Simulation summary

Crystal & Space group & System & Functional & Remark & Result & experimental value \\
\hline
rhombohedral NbS$_2$ & R3m & at p = 8 GPa & optB88-vdW & - & volume 17.6 Å^3/atom & - \\
tetragonal Ca$_2$ScNbO$_6$ & P4/mmm & - & DFT (PBEsol) & doubtful & conduction-band effective mass 0.41 mₑ & - \\
orthorhombic InGaNAs & Pmm2 & - & PET-OMat-S (machine-learned potential) & - & volume 19.5 Å^3/atom & - \\
trigonal ScGaAlN$_3$ & P3m1 & - & GW (G₀W₀@LDA) & - & computed E$_g$^dir 3.358 eV & - \\
cubic BaFeO$_3$ & - & - & DFT (PBEsol) & - & volume 11.8 Å^3/atom & BaFeO3 (R3m): volume 13.08 Å³/atom (293 K, diffraction) \\
GeSi11 & Cm & -1.6% biaxial strain in the (001) plane & HSE06@PBE & - & computed band gap E$_g$ 0.76 eV & - \\
tetragonal MoFeIn & I4mm & - & PET-OMat-S (machine-learned potential) & - & B$_0$ 133 GPa & - \\
half-Heusler TiPtGe & - & - & DFT (PBEsol) & - & density 10.11 g/cc; avg. NN distance r$_{NN}$ 2.563 Å; a-axis lattice constant 5.918 Å; Ti-site bond length averaged over the 4 nearest neighbours 2.563 Å & a = 5.935 Å (powder, diffraction) \\
hexagonal CeNi$_5$ & P6/mmm & 12 GPa, relaxed from P6/mmm & DFT (PBEsol) & doubtful & maximum site-projected spin moment 0.207 μB & - \\
hcp Cu & - & - & r2SCAN meta-GGA & - & volume 11.5 Å^3/atom & Cu (Fm-3m): volume 11.60 Å³/atom (diffraction) \\
SnGeTe2 & R3m & - & DFT-LDA & - & E$_{form}$ -0.18 eV/atom & - \\
monoclinic ordered AgCl$_{0.8}$Br$_{0.2}$ & C2/m & (001) biaxial strain, ε = +1.5% & DFT (PBEsol) & - & computed band gap E$_g$ 0.61 eV & - \\
Cu2ZnTiS4 & I-4 & - & DFT (PBE) & doubtful: it includes the strain energy of another functional's geometry & relative energy vs. the I-42m polymorph -1.13 meV atom⁻¹ & - \\
InAlN2 & P3m1 & - & PBE0@PBE & - & computed E$_g$^dir 2.391 eV & Al0.5In0.5N (alloy, wurtzite, P63mc): optical gap 2.56 eV (film, sputtered on sapphire, degenerate n-type 10^20-10^21 cm-3, Burstein-Moss shifted) \\
GaS & - & two-dimensional crystal, cell parameters taken from GaSe & r2SCAN meta-GGA & - & conduction band minimum below the vacuum level 4.37 eV & - \\
NbHfO4 & P-4m2 & - & PW91 & doubtful: it includes the strain energy of another functional's geometry & E$_{form}$ -2.92 eV/atom & - \\
hexagonal BP & P6$_3$/mmc & - & r²SCAN+rVV10 & - & arithmetic mean of the Voigt and Reuss shear moduli 49.65 GPa; Hill-averaged Young's modulus 121.5 GPa; single-crystal elastic constant C11 420.6 GPa; single-crystal elastic constant C12 112.6 GPa; single-crystal elastic constant C13 -0.86 GPa; single-crystal elastic constant C33 27.99 GPa & BP (F-43m): shear modulus 136 GPa, Young's modulus 324 GPa \\
tetragonal CdFeO$_2$ & P4/mmm & - & DFT-LDA & - & density of states N(E) averaged over approximately E$_F$ ± 0.2 eV 0.551 states/eV per atom; average Fermi velocity 3.515 10⁵ m/s; spin polarisation near the Fermi level -61.55 %; maximum site-projected spin moment 2.680 μB & - \\
monoclinic ordered Hf$_{0.5}$Zr$_{0.5}$O$_2$ & Pc & +1% [100] uniaxial strain, lateral dimensions fixed & DFT (PBE) & - & energy relative to the unstrained structure 1.190 meV atom⁻¹; applied uniaxial stress (σ > 0 for tension) 3.180 GPa & - \\
orthorhombic Ta$_2$NbW$_3$ & Cmmm & (001) biaxial strain, ε = -2% & r2SCAN meta-GGA & - & longest Ta bond length in the first coordination shell 2.809 Å; strain perpendicular to the (001) plane 2.542 % & - \\
monoclinic Cd$_3$SSe$_2$ & Cm & - & vdW-DF-C09 & - & hole effective mass (harmonic mean over directions) 0.255 mₑ & - \\
CsCl-type CuSc & - & - & DFT (PBEsol) & - & density of states N(E) averaged over approximately E$_F$ ± 0.2 eV 0.700 states/eV per atom; average Fermi velocity 4.804 10⁵ m/s; unscreened plasma energy averaged over polarisation directions 5.076 eV; ρ × λ (directional average) 9.883 10⁻¹⁶ Ω m² & - \\
monoclinic ordered Y$_3$Sc$_{0.5}$In$_{0.5}$N$_4$ & P2/m & - & DFT (PBE) & - & conduction-band effective mass 0.23 mₑ & - \\
monoclinic ordered In$_{0.5}$Ga$_{1.5}$O$_3$ & Cm & - & DFT (PBEsol) & - & computed band gap E$_g$ 1.65 eV & In0.5Ga1.5O3 (alloy): band gap 4.55 eV (PLD film) \\
monoclinic CuMn$_2$BiTe$_4$ & Cm & (010) biaxial strain, ε = +4.5% & DFT-LDA & - & computed band gap E$_g$ 0.00 eV & - \\
elpasolite Cs2LiYCl6 & Fm-3m & at 1.5 GPa & PET-OMat-S+D3(BJ) (machine-learned potential) & - & volume 26.8 Å^3/atom & Cs2LiYCl6 (Fm-3m) at ambient pressure: volume 28.82 Å³/atom (diffraction) \\
alpha-quartz GeO$_2$ & - & - & DFT (PBE) & doubtful: it includes the strain energy of another functional's geometry & E$_{form}$ -1.60 eV/atom & formation enthalpy -550 kJ/mol (298 K, thermochemical tables) \\
tetragonal Co$_2$NiSi$_6$ & I4/mmm & (001) biaxial strain, ε = -1.2% & DFT (PBE) & - & a-axis lattice constant 3.753 Å; cell length c 16.39 Å; density 4.965 g/cc; avg. NN distance r$_{NN}$ 2.306 Å; shortest bond length from Ni to its first coordination sphere 2.342 Å; longest Ni bond length in the first coordination shell 2.342 Å & - \\
rhombohedral RuIr$_3$O$_8$ & R-3 & (0001) biaxial strain, ε = -1.6% & AM05 & doubtful & density of states N(E) averaged over approximately E$_F$ ± 0.4 eV 0.567 states/eV per atom & - \\
monoclinic ordered Si$_{0.5}$Ge$_{0.5}$ & C2/c & at p = 2 GPa & GFN1-xTB (tight binding) & doubtful: the gap is so narrow that the bands may be inverted & conduction-band effective mass 0.30 mₑ & - \\
tetragonal Cu$_2$SiO$_4$ & I4$_1$/amd & [001] axis strained uniaxially by +0.75% & DFT (PBEsol) & doubtful & density of states N(E) averaged over approximately E$_F$ ± 0.4 eV 0.274 states/eV per atom; applied uniaxial stress (σ > 0 for tension) -0.009 GPa & - \\
orthorhombic perovskite SmFeO$_3$ & - & - & PBE+U & - & volume 12.0 Å^3/atom & volume 11.64 Å³/atom (296 K, diffraction) \\